Calculated properties

1. Ti3NbB4 [Cm]: DFT (r2SCAN) cell volume per atom 10.8 Å³/atom
2. NaCl-type sodium bromide, at 6 GPa: DFT (PBEsol) cell volume per atom 21.8 Å³/atom [lab value: NaBr (Fm-3m) at ambient pressure: volume 26.64 Å³/atom (diffraction)]
3. K2MnCl4Br2 [I4/mmm]: MACE-MPA-0 (machine-learned potential) cell volume per atom 29.2 Å³/atom
4. monoclinic ordered In0.25Ga0.25Al0.5P0.5Sb0.5 [P2, #3]: hybrid DFT (HSE06) cell volume per atom 25.8 Å³/atom
5. CaC4O4 [I41/amd]: BEEF-vdW cell volume per atom 14.1 Å³/atom
6. tetragonal TiCoIrSn [I-4m2, #119]: DFT (PBEsol) cell volume per atom 14.6 Å³/atom
7. rhombohedral niobium disulfide [R-3m, #166]: DFT (LDA) cell volume per atom 18.5 Å³/atom
8. orthorhombic Cs2TlCl3 [Immm, #71]: SCAN+rVV10 cell volume per atom 38.0 Å³/atom
9. fct CoPt, +1.2% uniaxial strain along [110]: MEAM (force field) cell volume per atom 13.5 Å³/atom [lab value: unstrained CoPt (P4/mmm): volume 13.34 Å³/atom (diffraction)]
10. L12 titanium trialuminide: HSE12s cell volume per atom 15.4 Å³/atom
11. orthorhombic carbon dioxide [Pnma, #62], at 3 GPa: PET-OMAD-S+D3(BJ) (machine-learned potential) cell volume per atom 11.8 Å³/atom [lab value: CO2 (Pa-3) at ambient pressure: volume 14.82 Å³/atom (150 K, diffraction)]
12. tetragonal NbPd [P4/nmm, #129]: DFT (PBEsol) cell volume per atom 16.2 Å³/atom
13. monoclinic AuGeAs2 [C2/m, #12]: DFT (r2SCAN) cell volume per atom 20.2 Å³/atom
14. orthorhombic TiCuB [Cmcm, #63], -1.5% biaxial strain in the (001) plane: r2SCAN+D3(BJ) cell volume per atom 10.4 Å³/atom
15. Cs2H2FBr3 [Fmm2]: vdW-DF3-opt2 cell volume per atom 30.8 Å³/atom
16. CdZnSeTe [R3m]: WC cell volume per atom 28.8 Å³/atom
17. RhSi [P21/c]: DFT (r2SCAN) cell volume per atom 13.2 Å³/atom [lab value: volume 13.04 Å³/atom (diffraction)]
18. hexagonal Sc3In4Si2 [P-62m, #189]: vdW-DF-cx cell volume per atom 21.0 Å³/atom
19. monoclinic ordered Cs0.2Rb0.2Li0.6Br [Cm, #8]: DFT (PBEsol) cell volume per atom 29.1 Å³/atom
20. orthorhombic germanium disulfide [Fdd2, #43], -1.6% uniaxial strain along [010]: DFT (r2SCAN) (remark: doubtful: it relaxed to a cell whose proportions differ from the given one's by over 8%) cell volume per atom 26.5 Å³/atom [lab value: unstrained GeS2 (Fdd2): volume 24.82 Å³/atom (diffraction)]
21. tetragonal Sc2NiAl [P4/mmm, #123]: DFT (r2SCAN) cell volume per atom 17.5 Å³/atom
22. CsZn4BiAs2 [P4/mmm], at 2 GPa: optB88-vdW cell volume per atom 24.4 Å³/atom
23. hexagonal Ni3InSi2 [P6/mmm, #191]: DFT (r2SCAN) cell volume per atom 13.8 Å³/atom
24. chalcopyrite copper indium sulfide [I-42d, #122], +3% biaxial strain in the (001) plane: N12-SX cell volume per atom 21.8 Å³/atom [lab value: unstrained CuInS2 (I-42d): volume 21.22 Å³/atom (diffraction)]
25. tetragonal B2PSb [P-4m2, #115]: TM cell volume per atom 14.3 Å³/atom
26. monoclinic Ba2CaSnTe4 [P2/m, #10]: SevenNet-l3i5 (machine-learned potential) cell volume per atom 38.6 Å³/atom
27. ReB2-type ruthenium diboride [P63/mmc, #194]: DFT (r2SCAN) cell volume per atom 8.9 Å³/atom [lab value: RuB2 (Pmmn): volume 8.97 Å³/atom (diffraction)]
28. monoclinic Co2AgAl2 [C2/m, #12]: DFT (PBEsol) cell volume per atom 13.3 Å³/atom
29. Ni3Se4O2 [R3]: rVV10 cell volume per atom 17.4 Å³/atom
30. Sr4Zr3PbO12 [Im-3m]: r2SCAN+rVV10 cell volume per atom 14.3 Å³/atom
31. trigonal Ga2GeSb2Te7 [P-3m1, #164]: r2SCAN+rVV10 cell volume per atom 29.3 Å³/atom
32. CsK2SbO4 [I-42m], at 5 GPa: vdW-DF3-opt2 cell volume per atom 19.0 Å³/atom